Simulation summary

According to DFT (PBEsol), the lutetium tin oxide Lu2Sn2O7 [Fd-3m] has a calculated band gap of 2.71 eV.

At the hybrid DFT (HSE06) level, the strontium calcium tantalum oxide Sr3CaTa2O9 [P-3m1] shows a calculated band gap of 4.86 eV.

At the hybrid DFT (HSE06) level, BaP2O6 [P-31m] shows a calculated band gap of 6.69 eV.

According to hybrid DFT (HSE06), the lanthanum cobalt oxide LaCoO3 [R-3c] has a calculated band gap of 2.64 eV. In experiments on it, the band gap is 0.6 eV (rhombohedral distorted perovskite).

At the hybrid DFT (HSE06) level, the magnesium cadmium zinc telluride Mg2CdZnTe4 [P-4m2] (under 6 GPa) shows a calculated band gap of 2.81 eV.

According to DFT (PBEsol), intermetallic TlCu2Bi [Pmmn] has a calculated band gap of 0.00 eV.

At the hybrid DFT (HSE06) level, Rb2ZnGeS4 [I-42m] (in the Rb2ZnGeSe4 lattice) shows a calculated band gap of 3.51 eV.

According to PBEsol+SOC, the manganese mercury sulfide Mn5Hg3S8 [P3m1] (remark: not the ground state) has a calculated band gap of 0.00 eV.

At the hybrid DFT (HSE06) level, defect chalcopyrite CdIn2Te4 [I-4] (under 4 GPa) shows a calculated band gap of 1.66 eV. Measurements on CdIn2Te4 (I-4) at ambient pressure find a band gap of 1.15 eV (indirect).

At the HSE06+D3(BJ) level, the niobium titanium tin sulfide Nb2TiSnS8 [P-1] ([001] axis strained uniaxially by +3%) shows a calculated band gap of 0.00 eV.

At the DD-RSH-CAM level, BaTiP2S8 [P-3] shows a calculated band gap of 1.80 eV.

According to hybrid DFT (HSE06), intermetallic HfCuAl2 [P4/mmm] has a calculated band gap of 0.00 eV.

At the LDA+SOC level, SrPbFeTaO6 [F-43m] (remark: not the ground state) shows a calculated band gap of 0.00 eV.

According to r2SCAN-L, intermetallic AuAl [P6/mmm] has a calculated band gap of 0.00 eV. As measured, AuAl (phase not stated) has a band gap of 0 eV (metallic, no gap).

According to DFT (r2SCAN), intermetallic Zr4RuRh [P4/mmm] has a calculated band gap of 0.00 eV.

According to revPBE0, GeSi3 [P-4m2] has a calculated band gap of 1.60 eV.

At the hybrid DFT (HSE06) level, gamma-TiCu [P4/nmm] (-1.5% biaxial strain in the (110) plane) shows a calculated band gap of 0.00 eV.

According to hybrid DFT (HSE06), the rubidium tantalum niobium oxide Rb2TaNbO6 [R3m] (in the K2TaNbO6 lattice) has a calculated band gap of 3.13 eV.

At the DFT (PBEsol) level, B2 NiMn [Pm-3m] (+1.5% uniaxial strain along [001]) shows a calculated band gap of 0.00 eV. Experimentally, unstrained NiMn (L1_0, P4/mmm) has a band gap of 0 eV (a metal, no gap).

According to GW (G0W0 from HSE06), Tl2HSBr [P21/m] has a calculated band gap of 3.06 eV.

At the hybrid DFT (HSE06) level, intermetallic NbAu2Ga [Cmmm] shows a calculated band gap of 0.00 eV.

At the B3LYP level, TiOsIrAl [F-43m] shows a calculated band gap of 1.32 eV.

According to MS-B86bl, Ta [Im-3m] (ε_biax = -1.5% in the (111) plane, all other strains zero) has a calculated band gap of 0.00 eV. Experiment gives unstrained Ta (Im-3m) a band gap of 0 eV (a metal, no gap).

According to TASK, ordered CdS0.5Se0.5 [P-4m2] (ε_biax = +4.5% in the (110) plane, all other strains zero) has a calculated band gap of 1.94 eV.

At the DFT (PBEsol) level, the strontium aluminum oxide SrAl4O7 [C2/c] ([010] axis strained uniaxially by -1%) shows a calculated band gap of 3.86 eV. In experiments on SrAl4O7 (C2/c), the optical gap is 5.11 eV (powder, doped with 15% Dy3+, combustion synthesis, UV absorption).

At the DFT (r2SCAN) level, the barium manganese gallium germanide BaMnGa2Ge [P4/mmm] (+1.2% (100) biaxial strain) shows a calculated band gap of 0.00 eV.

According to DFT (PBEsol), the titanium niobium tungsten nitride TiNb2WN4 [Pmm2] has a calculated band gap of 0.00 eV.

At the HSE06+D3 level, CaAgSeI [R-3m] (on the lattice of CaAgTeI) shows a calculated band gap of 2.36 eV.

According to hybrid DFT (HSE06), PdAuZn [I4mm] (+2.25% biaxial strain in the (001) plane, other dimensions held) has a calculated band gap of 0.00 eV.

At the hybrid DFT (HSE06) level, TiRhAl2 [I4/mmm] (at 4.5 GPa) shows a calculated band gap of 0.00 eV.

At the hybrid DFT (HSE06) level, Ba2Nb2O7 [C2/m] shows a calculated band gap of 5.85 eV.

At the hybrid DFT (HSE06) level, the barium thallium indium arsenide Ba4Tl3InAs4 [Cm] shows a calculated band gap of 1.20 eV.